Simulation summary

Task: estimate the DFT (PBE) result for VNaO2 [C2/m] (at the lattice parameters of NaCrO2).
Answer: electronic density of states near the Fermi level (within about 0.4 eV) 0.627 states/eV per atom and maximum local spin moment 1.334 Bohr magnetons
In experiments on unstrained VNaO2 (C2/m), the ordered moment is 0.98 μB (powder, for V).

Task: estimate the DFT (PBE) result for SnIn6Au2 [P-3m1].
Answer: electronic density of states near the Fermi level (within about 0.4 eV) 0.329 states/eV per atom

Q: What does DFT (PBE) give for Mn5C2 [C2/c] ((001) in-plane biaxial strain of +3%, no out-of-plane cell relaxation)?
A: The electronic density of states near the Fermi level (within about 0.4 eV) is 1.208 states/eV per atom.

Q: What does r2SCAN meta-GGA give for Ta5Zr2TiSi4 [Cmm2] (ε_[010] = -1%, uniaxial)?
A: The electronic density of states near the Fermi level (within about 0.4 eV) is 0.551 states/eV per atom, the total energy per atom referenced to zero strain is 1.462 meV atom⁻¹ and the uniaxial stress σ (positive in tension) is -2.996 GPa.

Task: estimate the DFT (PBEsol) result for Ta3Si [P42/n].
Answer: electronic density of states near the Fermi level (within about 0.4 eV) 0.590 states/eV per atom

Q: What does r2SCAN meta-GGA give for Nb3Ta2TiN6 [P3m1] (+0.8% (0001) biaxial strain)?
A: The electronic density of states near the Fermi level (within about 0.4 eV) is 0.289 states/eV per atom, the total energy per atom referenced to zero strain is 3.342 meV atom⁻¹ and the direction-averaged in-plane stress σip (positive for tension) is 6.006 GPa.

Task: estimate the LAK result for Ti3NbO8 [C2/m] (remark: doubtful).
Answer: electronic density of states near the Fermi level (within about 0.4 eV) 0.360 states/eV per atom

Q: What does GFN1-xTB (tight binding) give for Si5C7 [Cm] (+1% (010) biaxial strain)?
A: The electronic density of states near the Fermi level (within about 0.4 eV) is 0.123 states/eV per atom.

Q: What does DFT (PBE) give for NbW3Se8 [Imm2] (at 6 GPa) (remark: doubtful)?
A: The electronic density of states near the Fermi level (within about 0.4 eV) is 0.259 states/eV per atom.

Task: estimate the rev-vdW-DF2 result for Pt2MoTaSe8 [P-6m2].
Answer: electronic density of states near the Fermi level (within about 0.4 eV) 0.546 states/eV per atom

Q: What does TPSS give for V3Ti4N7 [C2/m]?
A: The electronic density of states near the Fermi level (within about 0.4 eV) is 0.461 states/eV per atom.

Task: estimate the r2SCAN meta-GGA result for MoWTa2S8 [Cm].
Answer: electronic density of states near the Fermi level (within about 0.4 eV) 0.386 states/eV per atom

Task: estimate the r²SCAN+rVV10 result for NbTi2ZrO8 [P-1] (remark: doubtful).
Answer: electronic density of states near the Fermi level (within about 0.4 eV) 0.296 states/eV per atom and spin polarisation in the vicinity of the Fermi level 68.17 %

Q: What does DFT (PBEsol) give for Hf3Nb3CN5 [P4mm]?
A: The electronic density of states near the Fermi level (within about 0.4 eV) is 0.370 states/eV per atom.

Task: estimate the r²SCAN+D3(BJ)-ATM result for Ti6AlSiC4 [P-6m2] (+1% biaxial strain in the (0001) plane) (remark: doubtful: the average over energy may be far from the value at the Fermi level itself, and can even change the other way).
Answer: electronic density of states near the Fermi level (within about 0.4 eV) 0.298 states/eV per atom

Q: What does DFT (PBEsol) give for Ga3Nd [Pm-3m] (-0.8% (001) biaxial strain)?
A: The electronic density of states near the Fermi level (within about 0.4 eV) is 1.605 states/eV per atom, the total energy per atom referenced to zero strain is 1.143 meV atom⁻¹ and the direction-averaged in-plane stress σip (positive for tension) is -1.289 GPa.